First-principles data

At the PBE level, the (010) surface of ZrTiGe2 in Amm2, No. 38 (thickness t = 3.9 Å) shows a mean distance to the closest neighbouring atom of 2.688 Å, a film thickness measured between the outermost atomic centers of 2.259 Å and a minimum distance between any two atoms of 2.647 Å.
At the PBE level, Al in I4/mmm shows a density of states N(E) averaged over approximately E_F ± 0.4 eV of 0.394 states/eV per atom.
At the MACE-MPA-0 (machine-learned potential) level, the (100) surface of Pt3Au2Cu in C2/m (17.0 Å film) shows a specific surface energy of 1.5 J m⁻².
At the LDA (VWN) level, a 2D form of LiBiCl4 in C2/m, No. 12 (2-layer) shows a calculated direct band gap of 2.930 eV.
According to PBEsol, LaB6 in Pm-3m, No. 221 has a lattice constant a of 4.130 Å. Experimentally, LaB6 (Pm-3m) has a = 4.153 Å (cubic hexaboride, 10 K, neutron powder diffraction).
At the GLLB-SC level, SnGeSi14 in Cm, No. 8 shows a direction-averaged hole mass m_h (harmonic mean) of 0.237 mₑ.
According to r²SCAN, the (110) surface of Y2Sc3N5 in I4/mmm, No. 139 (thickness t = 9.3 Å) has an ionization energy of 3.3 eV.
At the PBEsol level, a 2D form of Zn3Si2GeS9 shows a mean distance to the closest neighbouring atom of 2.302 Å, a geometric thickness (center to center of the outermost atoms) of 5.978 Å, a lattice constant a of 6.013 Å, a mean bond length at the Si site for 6-fold coordination of 2.334 Å and a mean bond length at the Ge site for 6-fold coordination of 2.517 Å.
At the vdW-DF2 level, HfWN2 in P-6m2, No. 187 shows a density of states N(E) averaged over approximately E_F ± 0.4 eV of 0.320 states/eV per atom.
According to CHGNet 0.3.0 (machine-learned potential), the (0001) surface of Mo3InSe3 in P63/m (11.1 Å film) has a specific surface energy of 0.5 J m⁻².
At the HSE06@PBE level, the (001) surface of MgZr2O5 in Cmcm, No. 63 (thickness t = 15.6 Å) shows a calculated direct band gap of 5.458 eV.
According to PBE, a substitutional Li impurity at the Cu site in CuCr2S4 in I41/amd, No. 141 (1-in-4 replacement) has a lattice constant a of 6.985 Å, a cell length c of 9.883 Å, a ⟨d_NN⟩ (dopant site, 4-fold coordination) of 2.331 Å and a relative change in mean atomic volume of 0.961 %.
According to PBE, a substitutional Bi impurity at the Sb site (next to 4 Al) in Ga3Al2Sb5 in I-4m2, No. 119 (20% Bi doping) has a lattice constant a of 4.446 Å, a cell length c of 31.08 Å, a ⟨d_NN⟩ (dopant site, 4-fold coordination) of 2.756 Å and a relative change in mean atomic volume of 2.032 %.
At the r²SCAN level, P substituting for C in K2PtC2 in P-3m1 (1 in 12) shows a substitution energy E_sub of 0.9 eV.
At the PBEsol level, a substitutional In impurity at the Ge site (site 6 of 8) in Ge2Si in P3m1, No. 156 (12.5% In doping) shows a calculated E_gap (HOMO-LUMO) of 0.000 eV.
According to PBEsol+D3(BJ), a 2D form of Bi2Sb2S3Te3 in Cm, No. 8 (1L) has a calculated bandgap energy of 0.7 eV.